DFT results

compound; symmetry; system; functional; average volume per atom [A^3/atom]; measured
rhombohedral boron nitride; -; -1% biaxial strain in the (0001) plane; LDA; 8.3; unstrained BN (F-43m): volume 5.91 Å³/atom (diffraction)
CuAgIn; Cc, #9; -; HISS; 17.5; -
iron chromium sulfide; C2/m, #12; -0.8% biaxial strain in the (001) plane; SevenNet-0 (machine-learned potential); 13.7; unstrained FeCr2S4 (Fd-3m): volume 17.83 Å³/atom (diffraction)
HfSi₃CGe₃; R3m, #160; -; HSE06; 19.7; -
ordered In₀.₆Al₀.₄Sb₀.₄As₀.₆; R3m, #160; +2% uniaxial strain along [1-100]; r2SCAN+D3(BJ)-ATM; 28.7; -
Bi2O2Te; I4/mmm; +1.6% biaxial strain in the (110) plane; r²SCAN; 20.8; -
Ca₆Se₃O₂; C2/m, #12; +0.5% biaxial strain in the (001) plane; PBEsol; 22.2; -
In2Al2N3P; Cm; -; BEEF-vdW; 15.6; -
zirconium germanate; Cmmm, #65; -; PBEsol; 11.1; ZrGeO4 (I41/a): volume 10.41 Å³/atom (diffraction)
Zr₅C; R-3m, #166; -; PBEsol; 19.7; -
MgPd₅; Cmmm, #65; at 3 GPa; vdW-DF-cx; 14.6; -
ordered In₀.₅Ga₀.₅BAs₂; Amm2, #38; -; r²SCAN; 19.2; -
In₂Ga₂NAs₃; Cm, #8; -; r²SCAN; 21.9; -
ZrGe₂O₆; P-31m, #162; -; PET-OMAD-S (machine-learned potential); 10.5; -
Sb₃Te₂; R-3m, #166; -; LDA; 29.8; -
Mg2Se3S; Pm; -; HSE06; 23.7; -
BaAg₂AlSn; Imm2, #44; -; r2SCAN+SOC; 25.4; -
Sc₂PbHfO₆; R3, #146; -; vdW-DF3-opt1; 12.9; -
BaCaOsO₆; P3, #143; -; MACE-MPA-0 (machine-learned potential); 13.9; -
D023 Pd₃In; -; -; HSE06; 16.0; -
Y₃N₂; R-3m, #166; -; PBEsol; 18.0; -
Rb₂KInI₄; P2/m, #10; -; PET-OMat-S (machine-learned potential); 48.8; -
Zr5TaAu2; P-4m2; -; r²SCAN; 20.2; -
ordered SrRhGe₀.₅Si₀.₅; P4mm, #99; -; PBEsol; 23.5; -